LaLuCo2Si2 (Imma), ε_[100] = -2.4%, uniaxial / PBEsol / atomic volume 17.7 Å³/atom
CaMg2Cu2 (I4/mmm) / MACE-MPA-0 (machine-learned potential) / atomic volume 21.0 Å³/atom
Cd2Pb2STe3 (P3m1) / PET-MAD-S 1.6 (machine-learned potential) / atomic volume 38.0 Å³/atom
VN (P-62m) / r2SCAN / atomic volume 9.2 Å³/atom [experiment: VN (Fm-3m): volume = 8.79 Å³/atom (diffraction)]
rock-salt SnSe (Fm-3m) / MS0 (remark: doubtful: the cell's symmetry or starting geometry may have kept it from a lower structure) / atomic volume 27.0 Å³/atom [experiment: volume = 27.27 Å³/atom (diffraction)]
ScTa3Ag4 (I4mm) / PBEsol / atomic volume 17.5 Å³/atom
Pt4Au (I4/m) / PBEsol / atomic volume 15.4 Å³/atom
AlSb (P63/mmc) / PBEsol / atomic volume 23.1 Å³/atom [experiment: AlSb (F-43m): volume = 28.86 Å³/atom (diffraction)]
YGaO3 (R32) / PBEsol / atomic volume 12.0 Å³/atom
Ta2Ge (I4/mcm) / vdW-DF-C09 / atomic volume 16.7 Å³/atom
Zr2Ti2PbP (I4mm) / r2SCAN / atomic volume 19.0 Å³/atom
ordered Mg0.2Cd0.8S (I-4m2) / optB86b-vdW / atomic volume 24.8 Å³/atom
NiAuSn (I4/mmm), ε_[100] = +0.75%, uniaxial / SevenNet-0 (machine-learned potential) / atomic volume 17.9 Å³/atom
tetragonal PbTiO3 (P4mm), under biaxial strain of +3% in the (100) plane / PET-OMAD-S+D3(BJ) (machine-learned potential) / atomic volume 12.5 Å³/atom [experiment: unstrained PbTiO3 (P4mm): volume = 12.63 Å³/atom (diffraction)]
LiZnPO4 (I-4), ε_[100] = -1%, uniaxial / PBEsol / atomic volume 11.8 Å³/atom [experiment: unstrained LiZnPO4 (Cc): volume = 12.02 Å³/atom (diffraction)]
Sc6O (P-31m) / AM05 / atomic volume 20.3 Å³/atom